HfSnGe2O8 (Imm2) by mBJ -> calculated smallest direct gap 3.540 eV
CaO₂ (Pa3̄) by r2SCAN meta-GGA -> calculated smallest direct gap 3.995 eV
Na4TlI5 (Immm) by B3PW91 -> calculated smallest direct gap 4.269 eV
Cd₄Mg₂SSe₄Te (C2/m), -0.75% biaxial strain in the (001) plane by LC-ωPBE (remark: doubtful) -> calculated smallest direct gap 4.825 eV
BeTe₂Zn (P4̄m2), +0.75% uniaxial strain along [001] by HSE06 hybrid DFT -> calculated smallest direct gap 2.861 eV
PtSnSeS2 (C2/m), -0.75% biaxial strain in the (010) plane by rVV10 -> calculated smallest direct gap 0.843 eV
HgI₃PZn₂ (Pm), on the lattice of Zn2HgAsI3 by r2SCAN0 -> calculated smallest direct gap 3.420 eV
Ba₂OTe (P4/nmm), +4.5% shear strain between [001] and [100] by PBEsol+D3(BJ) -> calculated smallest direct gap 1.480 eV [experiment: unstrained Ba2OTe (P4/nmm): optical gap 3.0 eV (approximate value)]
ScAuGe (F-43m) by HSE06 hybrid DFT -> calculated smallest direct gap 1.266 eV
Cl (Fmmm), at 2 GPa by HISS -> calculated smallest direct gap 2.953 eV
Ba₂Lu₂O₅ (P4/mmm), +3% biaxial strain in the (001) plane, other dimensions held by DSH+SOC -> calculated smallest direct gap 4.661 eV
InPS₃Se (P1), +3% uniaxial strain along [001], other dimensions held by HSE06 hybrid DFT -> calculated smallest direct gap 3.319 eV
ordered In₀.₂Al₀.₈P (R3m), at 4.5 GPa by HSE06 hybrid DFT -> calculated smallest direct gap 2.948 eV
LuO₄Sc (Cm), on the lattice of LuYO4 by HSE06 hybrid DFT -> calculated smallest direct gap 5.323 eV
Ca₂GeO₄ (Pbam) by HSE06 hybrid DFT -> calculated smallest direct gap 4.725 eV
ordered AlP₀.₆As₀.₂Sb₀.₂ (R3m), on the lattice of Ga5P3AsSb by r2SCAN+rVV10 -> calculated smallest direct gap 1.162 eV
ordered In₀.₂₅Ga₀.₅Al₀.₂₅As (Pmm2), on the lattice of InGa2AlP4 by HSE06 hybrid DFT -> calculated smallest direct gap 1.889 eV
CsRbLi2Se2 (P4mm) by HSE06 hybrid DFT -> calculated smallest direct gap 3.293 eV
BiNaO₆Ti₂ (Pmm2) by RS-DDH -> calculated smallest direct gap 5.239 eV [experiment: Bi0.5Na0.5TiO3 (rhombohedral perovskite, R3c): band gap 3.07 eV (powder, UV-vis absorption)]
Na2ZnPbSeS3 (Cm) by HSE06 hybrid DFT -> calculated smallest direct gap 1.278 eV
BPSi₂ (I4̄2d), +1.2% uniaxial strain along [100] by HSE06 hybrid DFT -> calculated smallest direct gap 0.966 eV
Br₆CdGe (R3̄), on the lattice of CdSiBr6 by DD-r2SCANH -> calculated smallest direct gap 1.998 eV
Ag₂Cu₂Te₄Ti (I4̄2m), +0.75% biaxial strain in the (001) plane by HSE06 hybrid DFT -> calculated smallest direct gap 1.792 eV, energy relative to the unstrained cell 0.521 meV/atom, mean in-plane stress, positive in tension 0.409 GPa
half-Heusler GePtTi, +1.5% uniaxial strain along [110] by GW (G₀W₀@HSE06) -> calculated smallest direct gap 2.316 eV
Al2PAs (P-4m2), -3% biaxial strain in the (110) plane, other dimensions held by HSE06 hybrid DFT -> calculated smallest direct gap 1.923 eV
YHgO6I (P312) by B1WC -> calculated smallest direct gap 3.103 eV
Cs2AgBiBr6 (Fm-3m) by HSE06@PBE -> calculated smallest direct gap 3.243 eV [experiment: Cs2AgBiBr6 (Fm-3m): smallest direct gap 2.5 eV (film, optical absorption)]
BaS₃Sr₂ (Immm) by WC -> calculated smallest direct gap 1.664 eV
Cd₂InKSe₄ (I4̄2m), +3% biaxial strain in the (001) plane by DSH -> calculated smallest direct gap 1.621 eV
B1 BrNa, +2.25% shear strain between [110] and [001] by r2SCANh -> calculated smallest direct gap 5.635 eV, energy relative to the unstrained cell 0.478 meV/atom, shear stress 0.235 GPa [experiment: unstrained BrNa (rock-salt, Fm-3m): band gap 7.5 eV (approximate)]
BrH₂I₃Tl₂ (Fmm2), +1% biaxial strain in the (001) plane by SCAN+rVV10 -> calculated smallest direct gap 2.091 eV
BiP₃ (R3) by r2SCAN+rVV10 -> calculated smallest direct gap 0.834 eV